1. orthorhombic Ti₃MoC₂N₂ [Cmmm, No. 65]: MACE-MPA-0 (machine-learned potential) shear modulus (VRH average) 187.7 GPa, Young's modulus E in the Hill approximation 468.1 GPa, Poisson's ratio from the Hill-averaged bulk and shear moduli 0.247, aggregate compressional wave velocity VP 9.549 km s⁻¹, polycrystalline transverse sound velocity 5.534 km s⁻¹, Debye temperature derived from elastic moduli 852.2 K
2. tetragonal LaFe₂In₂B [P4/mmm, No. 123]: SOGGA formation enthalpy -0.19 eV/atom
3. trigonal BaLaAu₂Zn₂ [P3̄m1, No. 164]: PET-OMAD-S (machine-learned potential) bulk elastic modulus 53 GPa
4. tetragonal La₂RhCuC [P4/mmm, No. 123]: GGA-PBEsol in-plane ρλ product 19.04 10⁻¹⁶ Ω m², product of resistivity and electron mean free path along the c direction 15.89 10⁻¹⁶ Ω m², Poisson's ratio from the Hill-averaged bulk and shear moduli 0.321, aggregate compressional wave velocity VP 4.573 km s⁻¹, polycrystalline transverse sound velocity 2.350 km s⁻¹, Debye temperature derived from elastic moduli 284.1 K
5. orthorhombic ordered Mo₀.₂₅W₀.₇₅ [Immm, No. 71], biaxially strained by +2% in the (010) plane: r²SCAN V/N 16.2 Å^3/atom
6. L12 TiPd3 [Pm-3m], +2% biaxial strain in the (001) plane, other dimensions held: GGA-PBEsol (remark: without LO-TO splitting) maximum zone-center phonon frequency (no LO-TO splitting) 203 cm-1
7. CaGeO3 perovskite [Pnma], -2.25% biaxial strain in the (100) plane: r2SCAN+D3(BJ) lowest zone-centre optic mode frequency (negative when imaginary) 157.2 cm-1, average high-frequency dielectric constant 3.976, polarization-averaged long-wavelength refractive index 1.994
8. rhombohedral Sr₄Te₃ [R3̄m, No. 166]: PET-MAD-S 1.6 (machine-learned potential) V/N 41.9 Å^3/atom
9. tetragonal Ba₄SbTe₂I [I4/mmm, No. 139]: HSE06 calculated minimum direct band gap 1.266 eV
10. orthorhombic VRh [Pmma, No. 51]: HSE03 V/N 13.3 Å^3/atom; vs observed: VRh (P4/mmm): volume 13.58 Å³/atom (diffraction)
11. ScInN2 [C2/m]: PET-OMat-S (machine-learned potential) formation enthalpy -0.81 eV/atom
12. monoclinic VF₂Cl₂ [P2/c, No. 13], at p = 4.5 GPa: PBEsol+DMFT maximum dynamically screened moment of a d shell in the paramagnetic state 1.030 Bohr magnetons, maximum short-time (τ = 0) d-shell moment 1.588 Bohr magnetons, quasiparticle mass enhancement 1/Z 4.769
13. rhombohedral ordered Mg₀.₂₅Cd₀.₅Zn₀.₂₅O [R3m, No. 160]: r²SCAN average electron effective mass 0.18 m₀
14. tetragonal MoIrNiZn [I4̄m2, No. 119]: LDA calculated VBM–CBM gap 0.00 eV
15. TaNbIr4Al6 [I4/mmm]: PET-OMat-S (machine-learned potential) lowest zone-centre optic mode frequency (negative when imaginary) 85.13 cm-1
16. tetragonal Pt₂CuSi [P4/mmm, No. 123], at the lattice parameters of Rh₂CuSi: r²SCAN mean nearest-neighbour distance 2.510 Å, average of the 13 shortest interatomic distances from the Pt site 2.667 Å
17. monoclinic sodium lanthanum titanate (NaLaTi₂O₆) [C2/m, No. 12]: r²SCAN V/N 15.9 Å^3/atom
18. hexagonal Ti₄ZnInN₂ [P6̄m2, No. 187]: r²SCAN (remark: without LO-TO splitting) maximum zone-center phonon frequency (no LO-TO splitting) 592 cm-1
19. triclinic ordered AlTeBr₀.₅I₀.₅ [P1, No. 1]: PET-MAD-S 1.6+D3(BJ) (machine-learned potential) highest phonon frequency at q = 0 for the cell used in the calculation 433.2 cm-1
20. Heusler NbCo₂Al, biaxially strained by +1.6% in the (001) plane: HSE06 DOS within ~0.2 eV of EF 0.285 states/eV per atom, spin polarization near the Fermi level -19.07 %, highest spin moment of any atom 1.494 Bohr magnetons, elastic strain energy 5.927 meV/atom, mean in-plane stress σ∥ (positive = tensile) 4.259 GPa; vs observed: unstrained NbCo2Al (Fm-3m): ordered moment 0.67 μB (for Co)
21. LiTiRuP [F-43m]: LDA formation enthalpy -0.74 eV/atom
22. Sc3ZrCu2 [P4/mmm], +2.4% biaxial strain in the (001) plane: PET-OMat-S (machine-learned potential) (remark: without LO-TO splitting) maximum zone-center phonon frequency (no LO-TO splitting) 210 cm-1
23. rhombohedral Mg₅ZnO₆ [R32, No. 155], biaxially strained by -0.5% in the (0001) plane: PET-OMat-S (machine-learned potential) V/N 11.4 Å^3/atom
24. tetragonal Ti₄MoAl₃ [I4/mmm, No. 139]: r²SCAN calculated VBM–CBM gap 0.00 eV
25. tetragonal LaY₂Cu [P4mm, No. 99]: r²SCAN cell parameter a 3.576 Å, c 8.985 Å, crystal density 5.495 g/cm³, mean nearest-neighbour distance 3.166 Å
26. cubic Ba₂SrSO₆ [Fm3̄m, No. 225], at p = 4.5 GPa: r²SCAN lowest zone-centre optic mode frequency (negative when imaginary) 123.7 cm-1, average high-frequency dielectric constant 3.866, polarization-averaged long-wavelength refractive index 1.966, birefringence (ne − no) 0.000
27. tetragonal AgNiP [P4/nmm, No. 129]: GGA-PBEsol formation enthalpy -0.18 eV/atom
28. tetragonal Ta₃W₂V [P4/mmm, No. 123]: SG4 lowest zone-centre optic mode frequency (negative when imaginary) 67.56 cm-1
29. tetragonal W₅Mo [P4/mmm, No. 123]: GGA-PBEsol V/N 15.6 Å^3/atom
30. trigonal Sc₂HfCu₂ [P3̄m1, No. 164]: GGA-PBEsol (remark: without LO-TO splitting) maximum zone-center phonon frequency (no LO-TO splitting) 218 cm-1
31. B2NP [Pmn21], -2.25% uniaxial strain along [010]: PET-OMat-S (machine-learned potential) mean κ_lat (T = 300 K) 63.53 W/mK, mean κ_lat of the monoisotopic crystal at T = 300 K 66.90 W/mK
32. tetragonal KNa₂BP₂ [I4/mmm, No. 139]: GGA-PBEsol cell parameter a 4.820 Å, c 13.14 Å, crystal density 1.717 g/cm³, mean nearest-neighbour distance 2.402 Å